Crystal	Symmetry	Functional	Result	observed
Ni30OsSi9	I4/m	r²SCAN	shear modulus 114 GPa; Young's modulus 296 GPa	-
(111) elemental rhodium surface	Fm-3m	RPA, on RPBE's structures	adsorption energy of CO in the RPA -1.53 eV	-
GeIr2O6	Cmmm	r²SCAN	density 9.95 g/cm³; energy above competing phases 47 meV/atom; cohesive energy 5.10 eV/atom; states at Fermi level 0.29 per eV per atom	-
Fe2Be	I4/mcm	r²SCAN	energy of formation -0.06 eV/atom	-
beta-bismuth tetratitanate	-	HSE	calculated band gap 3.53 eV	Bi2Ti4O11 (monoclinic, C2/c): optical gap 3.24 eV (powder, UV-Vis diffuse reflectance)
Ni3In	P6_3/mmc	r²SCAN	density 9.52 g/cm³; energy above competing phases 51 meV/atom; states at Fermi level 0.65 per eV per atom	-
(100) Sr3GaSb3 surface	P2_1/c	r2SCAN+rVV10	surface energy 0.63 J/m2	-
Co3GeAs2	Pnma	r²SCAN	shear modulus 102 GPa; Young's modulus 256 GPa	-
ScWC2	P6_3/mmc	r²SCAN	density 9.47 g/cm³; energy above competing phases 6 meV/atom; cohesive energy 7.29 eV/atom; states at Fermi level 0.39 per eV per atom	-
K2LaSb3O10	Pnn2	HSE	calculated least direct gap 2.53 eV	-
lanthanum orthotellurate	P2_1	HSE	calculated least direct gap 5.03 eV; calculated band gap with spin-orbit coupling 5.04 eV	La2TeO6 (P212121): optical gap 4.3 eV (roughly, at an unstated temperature, from a diffuse-reflectance Tauc plot, on a powder)
Pb2ZrTiO6	P4mm	HSE06, of the electrons alone, at long wavelengths	birefringence 0.046; refractive index 2.306	PbZr0.5Ti0.5O3 (alloy, P4mm): refractive index 2.54 (film, ellipsometry at 633 nm)
KTaN2	Pna2_1	r²SCAN	shear modulus 32 GPa; Young's modulus 80 GPa	-
MnCu3As2	Pmma	r²SCAN	volume 14.6 Å³/atom	-
FeAl8Mo7O24	Cm	r2SCAN+U	shear modulus 63 GPa; Young's modulus 163 GPa	-
La4O4Te	I4/mmm	r2SCAN+D4	net moment 0.00 μB/atom	-